Computed values

AM05 run on tetragonal Fe3CoPtNi (space group P4mm) finished: net magnetic moment μ = 1.8 μB per atom
DFT-HSE06 run on tetragonal Zr2Fe2GeSb (space group I-42d) finished: net magnetic moment μ = 0.5 μB per atom
HLE17 run on double perovskite Sr2CrTaO6, FM ordering finished: net magnetic moment μ = 0.3 μB per atom
SOGGA run on Ru7Co3 (space group P-6m2) (remark: doubtful) finished: net magnetic moment μ = 0.4 μB per atom
WC run on Fe2Pt7 (space group P-31m), +1.5% uniaxial strain along [0001] finished: net magnetic moment μ = 0.9 μB per atom
DFT-HSE06 run on rhombohedral CaMn3SiGe3O12 (space group R-3) (remark: not the ground state) finished: net magnetic moment μ = 0.8 μB per atom
DFT-HSE06 run on monoclinic Co3PtNi2 (space group P2/m), uniaxial [010] strain of +0.75% finished: net magnetic moment μ = 1.4 μB per atom
MS1 run on ScMnAu2 (space group P4/mmm), on the lattice of ScMnPt2 finished: net magnetic moment μ = 0.9 μB per atom
BLYP run on orthorhombic Ir5Co (space group Amm2), udud magnetic order finished: net magnetic moment μ = 0.0 μB per atom
r2SCAN+rVV10 run on monoclinic MgV5O12 (space group C2), uniaxial [100] strain of +1% finished: net magnetic moment μ = 0.2 μB per atom
DFT-HSE06 run on rhombohedral Fe2Co2Si (space group R-3m), cell parameters taken from Fe2Co2Al finished: net magnetic moment μ = 1.8 μB per atom
DFT (LDA) run on tetragonal Hf4MnCu (space group P4/mmm) finished: net magnetic moment μ = 0.0 μB per atom
DFT-PBEsol run on cubic FeCo7 (space group Fm-3m), biaxially strained by +2% in the (001) plane, cell otherwise fixed finished: net magnetic moment μ = 1.7 μB per atom
PBEsol+SOC run on monoclinic Cu4FeSi2S7 (space group C2) (remark: not the ground state) finished: net magnetic moment μ = 0.3 μB per atom
DFT-r2SCAN run on orthorhombic Fe3Ir3Co8 (space group Cmmm), uniaxial [010] strain of +1.5% finished: net magnetic moment μ = 1.8 μB per atom
PBEsol+SOC run on B1 plutonium monoantimonide finished: net magnetic moment μ = 2.3 μB per atom [lab value: saturation moment per atom = 0.335 μB (magnetization along the easy [100] axis)]
DFT-HSE06 run on BaScRhO6 (space group P-31c), -3% biaxial strain in the (0001) plane finished: net magnetic moment μ = 0.2 μB per atom
DFT-PBEsol run on cubic Na2CuTlF6 (space group Fm-3m) finished: net magnetic moment μ = 0.0 μB per atom
AM05 run on tetragonal Rh5Co (space group P4/mmm) finished: net magnetic moment μ = 0.0 μB per atom
DFT-PBEsol run on VRhCoPd (space group Pmmm) (remark: doubtful) finished: net magnetic moment μ = 0.2 μB per atom
PBEsol+SOC run on cubic ScNbMnFe (space group F-43m) finished: net magnetic moment μ = 0.1 μB per atom
mBEEF run on tetragonal MnFeAu4Zn2 (space group P4/mmm) finished: net magnetic moment μ = 0.9 μB per atom
OFR2 run on MnFe2Ni (space group P4/mmm) (remark: doubtful) finished: net magnetic moment μ = 0.8 μB per atom
DFT-r2SCAN run on tetragonal Sc2ZrTiCo4 (space group P4/mmm), biaxially strained by +3.6% in the (100) plane, cell otherwise fixed (remark: doubtful) finished: net magnetic moment μ = 0.3 μB per atom